r²SCAN run on rutile HfO2 [P42/mnm] finished: computed min. direct gap = 4.292 eV [measured: HfO2 (phase not stated): smallest direct gap = 5.9 eV]
GGA-PBE run on TiBiAl2O6 [R3] finished: largest single-site spin moment (m_max) = 0.667 μB
GGA-PBE run on Al4 Co1 Ir2 Rh1 [P4/mmm] finished: average volume per atom = 13.2 Å³ per atom
HSE06@PBE run on C4 Ge1 Si3 [Cm] finished: computed VBM–CBM gap = 3.21 eV
revTPSS run on ZnPb [P-6m2] finished: average volume per atom = 22.8 Å³ per atom
GGA-PBEsol run on K4ZnP2 [R-3m] finished: softest optical mode frequency at q = 0 (negative if unstable) = 52.11 cm-1
GGA-PBEsol run on Nb2 O8 Sc1 Y1 [P2], (001)-plane biaxial strain: -0.75% finished: effective mass of electrons = 1.98 m_0
GFN1-xTB (tight binding) run on Mo4 S7 Se1 [Cm], +0.5% uniaxial strain parallel to [010] (remark: doubtful: it relaxed to a cell whose proportions differ from the given one's by over 8%) finished: computed VBM–CBM gap = 0.87 eV
GFN1-xTB (tight binding) run on C2 Si9 Sn1 [P3] finished: hole effective mass (harmonic mean over directions) = 0.965 m_0
PET-OMat-S+D3(BJ) (machine-learned potential) run on TiSnS3Se [P3m1] finished: enthalpy of formation = -0.87 eV per atom
MACE-MPA-0 (machine-learned potential) run on Co3 Ni1 [P2/m], +0.5% uniaxial strain parallel to [001] finished: average volume per atom = 10.9 Å³ per atom
rev-vdW-DF2 run on ClF3 [Cmc21] finished: density = 2.524 g/cm³, average nearest-neighbor distance = 1.720 Å, c = 6.190 Å, mean distance d_avg of the 2 nearest atoms from the Cl site = 1.689 Å [measured: ClF3 (solid, Pnma): density = 2.53 g/cm³ (153 K)]
PET-MAD-S 1.6 (machine-learned potential) run on Hg1 Mg2 Se1 Te2 [I-4m2], (001)-plane biaxial strain: +3.6%, cell clamped out of plane finished: energy relative to the unstrained structure = 21.02 meV/atom, average of the two in-plane principal stresses (tension taken as positive) = 2.755 GPa
GGA-PBE run on Ge1 O4 W1 [P213] finished: ΔE (vs. Pnna phase) = 16.04 meV/atom
GGA-PBE run on vanadium(IV) selenide (VSe2), freestanding sheet finished: mean 2D Young's modulus = 76.06 N/m, largest single-site spin moment (m_max) = 0.999 μB
MACE-MPA-0+D3(BJ) (machine-learned potential) run on O5 S1 Ti1 [Pnma], at 6 GPa finished: average volume per atom = 13.1 Å³ per atom [measured: O5 S1 Ti1 (Pnma) at ambient pressure: volume = 12.95 Å³/atom (298 K, diffraction)]
SevenNet-l3i5 (machine-learned potential) run on tausonite (strontium titanium trioxide) finished: softest optical mode frequency at q = 0 (negative if unstable) = -119.6 cm-1
GGA-PBE run on Al1 Cr2 O4 [I41/amd] finished: density = 4.528 g/cm³, average nearest-neighbor distance = 1.881 Å, a = 5.912 Å, c = 8.182 Å, mean distance d_avg of the 6 nearest atoms from the Cr site = 2.067 Å
MACE-MPA-0 (machine-learned potential) run on Ba1 O3 P1 [P21/c] finished: incompressibility = 37 GPa
rev-vdW-DF2 run on calomel (mercury monochloride), lattice parameters set to HgBr values finished: softest optical mode frequency at q = 0 (negative if unstable) = 36.35 cm-1
PW91 run on Au1 In1 Mn1 Zr1 [P4mm], (110)-plane biaxial strain: +3% finished: density of states within about 0.2 eV of the Fermi energy = 0.765 states/eV per atom, average v_F = 3.481 10⁵ m/s, near-E_F spin polarization = -47.27 %, largest single-site spin moment (m_max) = 3.380 μB
MACE-MPA-0 (machine-learned potential) run on Se6 Ti1 Zr2 [P-3m1] (remark: without LO-TO splitting) finished: top zone-centre optical mode = 210 cm-1
GGA-PBE run on C2 Mg1 Sc2 [P-6m2], (0001)-plane biaxial strain: +0.5% finished: relative change in the (0001) interplanar spacing = -0.121 %
PET-MAD-S 1.6 (machine-learned potential) run on N5 Nb2 Ti3 [Immm], (001)-plane biaxial strain: +1% finished: average volume per atom = 10.1 Å³ per atom